DFT results

orthorhombic YBO2Se (Cmc21, orthorhombic), S_O (next to 2 B), 1/12 substitution / r2SCAN / calculated widest band gap in the vicinity of the Fermi level: 2.779 eV / calculated ε(lowest unoccupied) − ε(highest occupied): 2.779 eV; vs lab value: undoped YBO2Se (Cmc21): band gap = 3.45 eV (optical)
monoclinic Ga2Ge2O7 (C2/m, monoclinic), Al_Ge, 1/6 substitution / HSE06 (remark: doubtful: the cell isn't fully relaxed) / calculated widest band gap in the vicinity of the Fermi level: 2.365 eV / calculated ε(lowest unoccupied) − ε(highest occupied): 2.002 eV / total magnetic moment per cell: 1 Bohr magnetons / maximum spin magnetic moment on a single atom: 0.746 Bohr magnetons
PtTeSe4, neutral Pt_Se (next to 2 Pt and 1 Te) in a sheet, 36-site supercell / PBEsol / calculated widest band gap in the vicinity of the Fermi level: 0.426 eV / calculated ε(lowest unoccupied) − ε(highest occupied): 0.426 eV
stannite copper cadmium tin sulfide, Au_Cu, 1/8 substitution / HSE06 / calculated widest band gap in the vicinity of the Fermi level: 1.219 eV / calculated ε(lowest unoccupied) − ε(highest occupied): 1.219 eV; vs lab value: undoped Cu2CdSnS4 (stannite, I-42m): band gap = 1.24 eV (300 K, direct, average or recommended value)
Mg5Zn3O8 (P3m1), Ca substituting for Mg (site 1 of 5), 1 in 15 / mBEEF / calculated widest band gap in the vicinity of the Fermi level: 2.509 eV / calculated ε(lowest unoccupied) − ε(highest occupied): 2.509 eV
MgBe2S3 (Cc) / HSE06 / calculated widest band gap in the vicinity of the Fermi level: 4.131 eV / calculated ε(lowest unoccupied) − ε(highest occupied): 4.131 eV
LiMoS2 (P-1), neutral S vacancy (site 2 of 4), 32-atom cell / HISS / calculated widest band gap in the vicinity of the Fermi level: 1.077 eV / calculated ε(lowest unoccupied) − ε(highest occupied): 1.077 eV
Cu2ZnSiSe4 (Pmn21), Ga substituting for Zn, 1 in 4 / BEEF-vdW / calculated widest band gap in the vicinity of the Fermi level: 0.258 eV / calculated ε(lowest unoccupied) − ε(highest occupied): 0.000 eV; vs lab value: undoped Cu2ZnSiSe4 (orthorhombic, wurtzite-derived, Pmn21): band gap = 2.2 eV
orthorhombic ordered In0.375Ga0.625P (Pmm2, orthorhombic) / HSE06 / calculated widest band gap in the vicinity of the Fermi level: 1.966 eV / calculated ε(lowest unoccupied) − ε(highest occupied): 1.966 eV
monoclinic strontium dialuminate (C2/c, monoclinic), Pb_Al (site 1 of 2), 1/16 substitution / DD-RSH-CAM (remark: doubtful) / calculated widest band gap in the vicinity of the Fermi level: 3.930 eV; vs lab value: SrAl4O7 (C2/c): optical gap = 5.11 eV (powder, doped with 15% Dy3+, combustion synthesis, UV absorption)
rhombohedral Ga4HgSb4Se (R3m, rhombohedral), Al_Ga (site 4 of 4), 1/16 substitution / HSE06 / calculated widest band gap in the vicinity of the Fermi level: 0.583 eV / calculated ε(lowest unoccupied) − ε(highest occupied): 0.583 eV
tetragonal iron trigallide (P42/mnm, tetragonal) / RS-DDH / calculated widest band gap in the vicinity of the Fermi level: 0.723 eV / calculated ε(lowest unoccupied) − ε(highest occupied): 0.723 eV
elpasolite-type FeLiK2F6 (Fm-3m, cubic) / HISS / calculated widest band gap in the vicinity of the Fermi level: 6.303 eV / calculated ε(lowest unoccupied) − ε(highest occupied): 6.303 eV / maximum spin magnetic moment on a single atom: 4.312 Bohr magnetons
trigonal ordered Ga0.5Al0.5As (P3m1, trigonal) / HSE06 / calculated widest band gap in the vicinity of the Fermi level: 1.708 eV / calculated ε(lowest unoccupied) − ε(highest occupied): 1.708 eV
Mg4PbSe5 (Imm2), Te substituting for Se (next to 4 Mg), 5% Te / HSE06 / calculated widest band gap in the vicinity of the Fermi level: 2.211 eV / calculated ε(lowest unoccupied) − ε(highest occupied): 2.211 eV
chalcopyrite cadmium germanium arsenide (I-42d, tetragonal) / PBE0 / calculated widest band gap in the vicinity of the Fermi level: 1.016 eV / calculated ε(lowest unoccupied) − ε(highest occupied): 1.016 eV; vs lab value: band gap = 0.53 eV
monoclinic GaInSTe (Pm, monoclinic), Cl_Te (4-fold site), 1/8 substitution / PBEsol / calculated widest band gap in the vicinity of the Fermi level: 0.294 eV / calculated ε(lowest unoccupied) − ε(highest occupied): 0.000 eV
triclinic Pb7S3Se3Te (P1, triclinic), Ga_Pb (site 2 of 7), 1/14 substitution / r2SCAN / calculated widest band gap in the vicinity of the Fermi level: 0.827 eV / calculated ε(lowest unoccupied) − ε(highest occupied): 0.000 eV
rhombohedral zinc chromium aluminum oxide (Zn2CrAl3O8) (R-3m, rhombohedral), neutral Al_Zn, 28-site supercell / SCAN+rVV10 (remark: doubtful: the moment doesn't fit the electron count, so bands are partly filled on this k-mesh) / calculated widest band gap in the vicinity of the Fermi level: 1.796 eV / calculated ε(lowest unoccupied) − ε(highest occupied): 0.000 eV
rhombohedral lithium thallium bismuth chloride (Li2TlBiCl6) (R-3, rhombohedral), neutral V_Cl, 30-site supercell / DD-RSH-CAM (remark: doubtful) / calculated widest band gap in the vicinity of the Fermi level: 3.062 eV
monoclinic cadmium sulfide (Cm, monoclinic), Se_S (site 4 of 6), 1/24 substitution / DSH / calculated widest band gap in the vicinity of the Fermi level: 2.587 eV / calculated ε(lowest unoccupied) − ε(highest occupied): 2.587 eV; vs lab value: undoped CdS (wurtzite, P63mc): band gap = 2.45 eV (direct)
rhombohedral aluminum carbide (R-3m, rhombohedral), Cu_Al (site 2 of 2), 1/16 substitution / HSE06 / calculated widest band gap in the vicinity of the Fermi level: 2.116 eV / calculated ε(lowest unoccupied) − ε(highest occupied): 0.000 eV / maximum spin magnetic moment on a single atom: 0.308 Bohr magnetons; vs lab value: undoped Al4C3 (R-3m): band gap = 2.0 eV (approximate value)
CuGa3P2Se2 (P-4m2) / WC / calculated widest band gap in the vicinity of the Fermi level: 0.404 eV / calculated ε(lowest unoccupied) − ε(highest occupied): 0.404 eV
K6MnTe4 (P63mc), Fe substituting for Mn, 1 in 4 / r2SCAN+rVV10 / calculated widest band gap in the vicinity of the Fermi level: 1.040 eV / calculated ε(lowest unoccupied) − ε(highest occupied): 0.000 eV
Te (P3121), Be substituting for Te, 5.56% Be / HSE06 / calculated widest band gap in the vicinity of the Fermi level: 0.380 eV / calculated ε(lowest unoccupied) − ε(highest occupied): 0.000 eV; vs lab value: undoped Te (P3121): band gap = 0.33 eV (0 K)
orthorhombic ditellurium bromide (Pnma, orthorhombic) / HSE06+D3(BJ) / calculated widest band gap in the vicinity of the Fermi level: 0.667 eV / calculated ε(lowest unoccupied) − ε(highest occupied): 0.667 eV; vs lab value: Te2Br (phase not stated): optical gap = 0.6 eV (powder, diffuse reflectance)
rhombohedral silver orthotellurate (R-3, rhombohedral), neutral V_Ag, 26-site supercell / HISS / calculated widest band gap in the vicinity of the Fermi level: 1.536 eV / calculated ε(lowest unoccupied) − ε(highest occupied): 0.000 eV / total magnetic moment per cell: 1 Bohr magnetons / maximum spin magnetic moment on a single atom: 0.131 Bohr magnetons
rhombohedral magnesium zinc oxide (MgZn6O7) (R3m, rhombohedral), neutral V_Zn (site 5 of 6), 42-site supercell / PBEsol (remark: doubtful: the moment doesn't fit the electron count, so bands are partly filled on this k-mesh) / calculated widest band gap in the vicinity of the Fermi level: 0.708 eV / calculated ε(lowest unoccupied) − ε(highest occupied): 0.000 eV
rhombohedral Zn4HgS2Te3 (R3m, rhombohedral), neutral Te_Hg, 40-site supercell / HISS / calculated widest band gap in the vicinity of the Fermi level: 0.702 eV / calculated ε(lowest unoccupied) − ε(highest occupied): 0.702 eV / total magnetic moment per cell: 2 Bohr magnetons / maximum spin magnetic moment on a single atom: 0.600 Bohr magnetons
layered hexagonal MoMgN2, W_Mo, 1/8 substitution / r2SCAN-L / calculated widest band gap in the vicinity of the Fermi level: 0.792 eV / calculated ε(lowest unoccupied) − ε(highest occupied): 0.792 eV
α-lead(II) oxide, Ru_Pb, 1/16 substitution / vdW-DF-cx (remark: doubtful: the moment doesn't fit the electron count, so bands are partly filled on this k-mesh) / calculated widest band gap in the vicinity of the Fermi level: 0.642 eV / calculated ε(lowest unoccupied) − ε(highest occupied): 0.000 eV; vs lab value: undoped PbO (tetragonal, P4/nmm): band gap = 1.9 eV (indirect)
orthorhombic barium orthosilicate, Sc_Ba (20-fold site), 1/8 substitution / HSE06 / calculated widest band gap in the vicinity of the Fermi level: 3.619 eV / calculated ε(lowest unoccupied) − ε(highest occupied): 1.987 eV / total magnetic moment per cell: 1 Bohr magnetons / maximum spin magnetic moment on a single atom: 0.558 Bohr magnetons